{"compound": "IrPtNi2Al4", "space_group": "I4mm", "method": "TM", "average DOS within approximately ±0.2 eV of the Fermi level [states/eV per atom]": 0.459}
{"compound": "TiNi3SiGe", "space_group": "P-6m2", "method": "PET-OMat-S (machine-learned potential)", "formation energy from the elements [eV/atom]": -0.26}
{"compound": "SrMg2La", "space_group": "Fm-3m", "method": "SOGGA", "formation energy from the elements [eV/atom]": -0.03}
{"compound": "NbNi7", "space_group": "Fm-3m", "method": "MACE-MPA-0 (machine-learned potential)", "atomic volume [Å³/atom]": 11.8}
{"compound": "Ca2MnO4", "space_group": "I4/mmm", "system": "on the lattice of Ca2TaO4", "method": "LDA", "average DOS within approximately ±0.2 eV of the Fermi level [states/eV per atom]": 0.361, "spin polarization near E_F [%]": 95.58, "maximum local spin moment [Bohr magnetons]": 2.712, "lab value": "unstrained Ca2MnO4 (tetragonal, I4/mmm): ordered moment 2 μB (for Mn, 4.2 K)"}
{"compound": "Li4NiBiO6", "space_group": "C2/c", "method": "PBE+U", "lattice parameter a [Å]": 5.284, "unit-cell edge length b [Å]": 9.131, "c lattice constant [Å]": 10.08, "conventional unit-cell parameter β [°]": 101.3}
{"compound": "Sr5Te4Se", "space_group": "C2/m", "method": "r2SCAN", "direction-averaged hole mass m_h (harmonic mean) [m₀]": 0.401}
{"compound": "NbMo", "space_group": "R-3m", "method": "r2SCAN", "formation energy from the elements [eV/atom]": 0.27}
{"compound": "CaV2O6", "space_group": "P-31m", "method": "RPA@r2SCAN", "formation energy from the elements [eV/atom]": -2.58, "lab value": "CaV2O6 (C2/m): formation enthalpy -2329.3 kJ/mol (single crystal, 298 K)"}
{"compound": "Ba2OHI", "space_group": "P-1", "system": "P-1 order with 43% unlike pairs", "method": "MACE-MPA-0 (machine-learned potential)", "total energy with respect to the C2/m-ordered phase [meV atom⁻¹]": 2.029}
{"compound": "RbInMo2O8", "space_group": "P-3m1", "method": "HSE06", "atomic volume [Å³/atom]": 19.3, "lab value": "volume 18.62 Å³/atom (diffraction)"}
{"compound": "Zr4NbCN4", "space_group": "R3m", "method": "PBEsol", "atomic volume [Å³/atom]": 11.7}